Calculated properties

Hf2ZrNiSi4 (Pmm2) by PET-OMat-S (machine-learned potential) -> energy of formation -0.5 eV/atom
Pd$_{2}$NiPtGe$_{2}$ (P-4m2) by r²SCAN -> density 11.52 g/cm³, mean distance to the nearest neighbour 2.439 Å, lattice constant a 3.718 Å, lattice constant c 6.380 Å, mean distance from the Pt site to its 8 nearest neighbours 2.549 Å
CdV2O6 (P-31m) by CHGNet 0.3.0 (machine-learned potential) -> bulk modulus 102 GPa
manganese sulfide (P4$_{2}$/mnm), at 5 GPa by HSE -> largest spin moment on one atom 4.126 μB; vs experiment: MnS (α, Fm-3m) at ambient pressure: ordered moment 5 μB (for Mn, 4.2 K)
LaMn$_{2}$Ge$_{2}$N (Cmmm) by PET-OMat-S (machine-learned potential) -> energy of formation -0.5 eV/atom
La$_{2}$IrIn$_{8}$ (P4/mmm), under uniaxial strain of +2% in the [110] direction, other dimensions fixed by r²SCAN -> density of states within about 0.4 eV of the Fermi level 0.390 states/eV per atom, energy relative to the unstrained cell 3.546 meV/atom, uniaxial stress, positive in tension 2.132 GPa
VPd$_{3}$ (Fmmm), +1% biaxial strain parallel to (001) by GGA-PBEsol -> volume 14 Å³/atom; vs experiment: unstrained VPd3 (I4/mmm): volume 14.34 Å³/atom (diffraction)
LaBiAl$_{2}$O$_{6}$ (P-3m1) by MACE-MPA-0 (machine-learned potential) -> volume 13 Å³/atom
CsMg$_{2}$Cd$_{2}$As$_{3}$ (P-4m2) by HSE -> lattice constant a 4.499 Å, lattice constant c 10.93 Å, density 4.738 g/cm³, mean distance to the nearest neighbour 2.842 Å, shortest distance from Cd to another atom 2.663 Å
IrNi$_{5}$ (P-62m), at 8 GPa by GGA-PBEsol -> lattice constant a 4.290 Å, lattice constant c 4.064 Å, density 12.45 g/cm³, mean distance to the nearest neighbour 2.469 Å, shortest distance from Ni to its first shell of neighbours 2.462 Å, longest distance from Ni to its first shell of neighbours 2.505 Å
Co$_{2}$RhNi$_{2}$Al$_{5}$ (P4mm) by GGA-PBEsol -> volume 12 Å³/atom
InAl$_{5}$P$_{6}$ (C222) by GFN1-xTB (tight binding) -> elastic Debye temperature 417.1 K
La$_{2}$Ni$_{2}$Au$_{3}$ (C2/m) by LDA (remark: doubtful: it includes the strain energy of another functional's geometry) -> energy of formation -0.6 eV/atom
CoCr$_{2}$Se$_{4}$ (C2/m), -1.5% biaxial strain parallel to (001) by PBEsol+SOC -> density of states within about 0.2 eV of the Fermi level 0.747 states/eV per atom, largest spin moment on one atom 2.692 μB, largest orbital moment on one atom, in size 0.028 μB
nitrogen (P6$_{3}$/mmc) by r²SCAN+D3(BJ) -> calculated band gap 7.4 eV; vs experiment: N2 (Pa-3): optical gap 8.5 eV (film, 6 K, VUV absorption)
MgTi$_{4}$Co$_{5}$ (P4/mmm) by GGA-PBEsol -> energy of formation -0.4 eV/atom
Pt$_{3}$Co$_{5}$Pd$_{2}$ (P3m1) by mTASK -> net moment 1.2 μB/atom
NbV$_{3}$ (P4/nmm) by r²SCAN -> density of states within about 0.2 eV of the Fermi level 1.470 states/eV per atom
Na$_{5}$AgAs$_{2}$S$_{8}$ (Pm), under uniaxial strain of +0.75% in the [010] direction by GGA-PBEsol -> mean electron mass 0.38 m_e
AsN$_{9}$ (R-3) by rev-vdW-DF2 -> mean electron mass 2.29 m_e
Ta$_{3}$TiC$_{4}$ (Pm-3m) by r²SCAN -> density 12.14 g/cm³, mean distance to the nearest neighbour 2.219 Å, lattice constant a 4.438 Å, mean distance from the Ti site to its 6 nearest neighbours 2.219 Å
LaNi$_{2}$N$_{4}$ (I4$_{1}$/a) by r²SCAN -> energy of formation 0.2 eV/atom
Y$_{2}$LuScS$_{6}$ (C2/m) by GGA-PBEsol -> hole mass (harmonic mean over directions) 0.630 m_e
SrZrNi2Sb2 (R3m) by LDA -> energy of formation -0.6 eV/atom